Computed values

Task: estimate the Boltzmann equation in r²SCAN+rVV10 result for BeHfSe2 in P63mc (temperature: 300).
Answer: average lattice thermal conductivity at 300 K (r2SCAN+rVV10) 22.7 W m-1 K-1, smallest eigenvalue of the κ_L tensor at 300 K (r2SCAN-BTE) 15.49 W m-1 K-1, ratio of largest to smallest principal lattice thermal conductivity at 300 K from the phonon Boltzmann equation at the r²SCAN level 1.70, average frequency-normalised phonon linewidth at 300 K (Boltzmann transport, r2SCAN) 0.44 % and fractional contribution of intermode tunnelling to κ_ph at T = 300 K from the phonon Boltzmann equation in r2SCAN 0.18 %

Task: estimate the Boltzmann equation in r²SCAN+rVV10 result for AlInP2 in P-4m2 (temperature: 300).
Answer: average lattice thermal conductivity at 300 K (r2SCAN+rVV10) 37.6 W m-1 K-1, smallest eigenvalue of the κ_L tensor at 300 K (r2SCAN-BTE) 29.19 W m-1 K-1, ratio of largest to smallest principal lattice thermal conductivity at 300 K from the phonon Boltzmann equation at the r²SCAN level 1.43, average frequency-normalised phonon linewidth at 300 K (Boltzmann transport, r2SCAN) 0.60 % and fractional contribution of intermode tunnelling to κ_ph at T = 300 K from the phonon Boltzmann equation in r2SCAN 0.00 %

Q: What does Boltzmann equation in r²SCAN+rVV10 give for As2Bi2Cs5In2Rb in C2/m (temperature: 300)?
A: The average lattice thermal conductivity at 300 K (r2SCAN+rVV10) is 0.26 W m-1 K-1, the smallest eigenvalue of the κ_L tensor at 300 K (r2SCAN-BTE) is 0.17 W m-1 K-1, the ratio of largest to smallest principal lattice thermal conductivity at 300 K from the phonon Boltzmann equation at the r²SCAN level is 2.31, the average frequency-normalised phonon linewidth at 300 K (Boltzmann transport, r2SCAN) is 5.33 % and the fractional contribution of intermode tunnelling to κ_ph at T = 300 K from the phonon Boltzmann equation in r2SCAN is 37.76 %.

Q: What does Boltzmann equation in r²SCAN+rVV10 give for cobaltite (AsCoS) (temperature: 300)?
A: The average lattice thermal conductivity at 300 K (r2SCAN+rVV10) is 31.9 W m-1 K-1, the smallest eigenvalue of the κ_L tensor at 300 K (r2SCAN-BTE) is 29.33 W m-1 K-1, the ratio of largest to smallest principal lattice thermal conductivity at 300 K from the phonon Boltzmann equation at the r²SCAN level is 1.19, the average frequency-normalised phonon linewidth at 300 K (Boltzmann transport, r2SCAN) is 0.22 % and the fractional contribution of intermode tunnelling to κ_ph at T = 300 K from the phonon Boltzmann equation in r2SCAN is 0.36 %.

Task: estimate the Boltzmann equation in r²SCAN+rVV10 result for CsGe2Te4Tl in P21/c (temperature: 300).
Answer: average lattice thermal conductivity at 300 K (r2SCAN+rVV10) 0.36 W m-1 K-1, smallest eigenvalue of the κ_L tensor at 300 K (r2SCAN-BTE) 0.28 W m-1 K-1, ratio of largest to smallest principal lattice thermal conductivity at 300 K from the phonon Boltzmann equation at the r²SCAN level 1.63, average frequency-normalised phonon linewidth at 300 K (Boltzmann transport, r2SCAN) 3.45 % and fractional contribution of intermode tunnelling to κ_ph at T = 300 K from the phonon Boltzmann equation in r2SCAN 27.19 %

Task: estimate the Boltzmann equation in r²SCAN+rVV10 result for La2TiO5 in Pnma (temperature: 300).
Answer: average lattice thermal conductivity at 300 K (r2SCAN+rVV10) 2.82 W m-1 K-1, smallest eigenvalue of the κ_L tensor at 300 K (r2SCAN-BTE) 1.99 W m-1 K-1, ratio of largest to smallest principal lattice thermal conductivity at 300 K from the phonon Boltzmann equation at the r²SCAN level 2.25, average frequency-normalised phonon linewidth at 300 K (Boltzmann transport, r2SCAN) 3.99 % and fractional contribution of intermode tunnelling to κ_ph at T = 300 K from the phonon Boltzmann equation in r2SCAN 19.89 %

Q: What does Boltzmann equation in r²SCAN+rVV10 give for MgP2Sn in P-4m2 (temperature: 300)?
A: The average lattice thermal conductivity at 300 K (r2SCAN+rVV10) is 27.6 W m-1 K-1, the smallest eigenvalue of the κ_L tensor at 300 K (r2SCAN-BTE) is 22.10 W m-1 K-1, the ratio of largest to smallest principal lattice thermal conductivity at 300 K from the phonon Boltzmann equation at the r²SCAN level is 1.37, the average frequency-normalised phonon linewidth at 300 K (Boltzmann transport, r2SCAN) is 0.70 % and the fractional contribution of intermode tunnelling to κ_ph at T = 300 K from the phonon Boltzmann equation in r2SCAN is 0.16 %.

Task: estimate the Boltzmann equation in r²SCAN+rVV10 result for CuZnGe3P5 in P1 (temperature: 300).
Answer: average lattice thermal conductivity at 300 K (r2SCAN+rVV10) 35.6 W m-1 K-1, smallest eigenvalue of the κ_L tensor at 300 K (r2SCAN-BTE) 34.34 W m-1 K-1, ratio of largest to smallest principal lattice thermal conductivity at 300 K from the phonon Boltzmann equation at the r²SCAN level 1.07, average frequency-normalised phonon linewidth at 300 K (Boltzmann transport, r2SCAN) 0.62 % and fractional contribution of intermode tunnelling to κ_ph at T = 300 K from the phonon Boltzmann equation in r2SCAN 0.38 %

Q: What does Boltzmann equation in r²SCAN+rVV10 give for GeSiC2 in P-4m2 (temperature: 300)?
A: The average lattice thermal conductivity at 300 K (r2SCAN+rVV10) is 241.8 W m-1 K-1, the smallest eigenvalue of the κ_L tensor at 300 K (r2SCAN-BTE) is 205.80 W m-1 K-1, the ratio of largest to smallest principal lattice thermal conductivity at 300 K from the phonon Boltzmann equation at the r²SCAN level is 1.26, the average frequency-normalised phonon linewidth at 300 K (Boltzmann transport, r2SCAN) is 0.20 % and the fractional contribution of intermode tunnelling to κ_ph at T = 300 K from the phonon Boltzmann equation in r2SCAN is 0.00 %.

Q: What does Boltzmann equation in r²SCAN+rVV10 give for Al3As4In in P-43m (temperature: 300)?
A: The average lattice thermal conductivity at 300 K (r2SCAN+rVV10) is 30.4 W m-1 K-1, the smallest eigenvalue of the κ_L tensor at 300 K (r2SCAN-BTE) is 30.44 W m-1 K-1, the ratio of largest to smallest principal lattice thermal conductivity at 300 K from the phonon Boltzmann equation at the r²SCAN level is 1.00, the average frequency-normalised phonon linewidth at 300 K (Boltzmann transport, r2SCAN) is 0.36 % and the fractional contribution of intermode tunnelling to κ_ph at T = 300 K from the phonon Boltzmann equation in r2SCAN is 0.69 %.

Task: estimate the Boltzmann equation in r²SCAN+rVV10 result for CdP2 in Cmc21 (temperature: 300).
Answer: average lattice thermal conductivity at 300 K (r2SCAN+rVV10) 4.7 W m-1 K-1, smallest eigenvalue of the κ_L tensor at 300 K (r2SCAN-BTE) 4.67 W m-1 K-1, ratio of largest to smallest principal lattice thermal conductivity at 300 K from the phonon Boltzmann equation at the r²SCAN level 1.03, average frequency-normalised phonon linewidth at 300 K (Boltzmann transport, r2SCAN) 1.40 % and fractional contribution of intermode tunnelling to κ_ph at T = 300 K from the phonon Boltzmann equation in r2SCAN 1.00 %
Experiment gives CdP2 (P43212) a thermal conductivity of 15 W/(m K) (single crystal, 300 K).

Q: What does Boltzmann equation in r²SCAN+rVV10 give for F2Mg3O10S6Si4W3 in Cm (temperature: 300)?
A: The average lattice thermal conductivity at 300 K (r2SCAN+rVV10) is 47.0 W m-1 K-1, the average frequency-normalised phonon linewidth at 300 K (Boltzmann transport, r2SCAN) is 0.64 % and the fractional contribution of intermode tunnelling to κ_ph at T = 300 K from the phonon Boltzmann equation in r2SCAN is 1.31 %.